| Formula | Space group | System | observed | Functional | Remark | Result |
|---|---|---|---|---|---|---|
| BaCaBO3F | P-6 | - | - | DFT (PBEsol) | - | static permittivity 14.3 |
| Sn4TeSeS6 | #160 | - | - | B1WC | - | energy of mixing from Sn2SeS3 and Sn2TeS3 in the R-3m structure 3.685 meV/atom |
| Sr2YNbO6 (strontium yttrium niobate) | #12 | - | - | BEEF-vdW | - | energy of formation -3.21 eV per atom |
| ZnMgSr2N | #123 | - | - | hybrid DFT (HSE06) | - | density of states within about 0.2 eV of the Fermi level 0.590 states/eV per atom; shear modulus (Hill average) 25.64 GPa; Young's modulus (Hill average) 64.31 GPa; elastic constant C11 77.15 GPa; elastic constant C12 19.34 GPa; elastic constant C13 26.97 GPa |
| Al6RhRu5 | #123 | - | - | hybrid DFT (HSE06) | - | density of states within about 0.4 eV of the Fermi level 0.531 states/eV per atom |
| AlB2N2P | #119 | -3% uniaxial strain along [110] | - | DFT (r2SCAN) | - | volume 9.2 Å³ per atom |
| Au3La3SbAs2H3 | #146 | - | - | DFT (r2SCAN) | - | energy of formation -0.89 eV per atom |
| Na3H2At | #139 | -1% biaxial strain in the (001) plane | - | HSE06+BSE | - | binding energy of the lowest direct exciton 0.641 eV; energy of the lowest bright exciton 3.939 eV; refractive index at 589 nm with excitons 2.247 |
| In3BP2Sb2 | #25 | - | - | PET-MAD-S 1.6 (machine-learned potential) | - | volume 25.6 Å³ per atom |
| Y2S3 (yttrium(III) sulfide) | #164 | - | Y2S3 (monoclinic, P21/m): band gap = 2.58 eV | HSE12 | - | calculated band gap 2.97 eV |
| Ca2Sb2O7 (calcium pyroantimonate) | #12 | - | Ca2Sb2O7 (Fd-3m): volume = 12.27 Å³/atom (diffraction) | mBEEF | doubtful: the cell isn't fully relaxed | volume 16.5 Å³ per atom |
| KPF6 (potassium hexafluorophosphate) | #148 | - | KPF6 (phase not stated): formation enthalpy = -2350.6 kJ/mol, or -3.0453 eV/atom | optB88-vdW | - | energy of formation -2.90 eV per atom |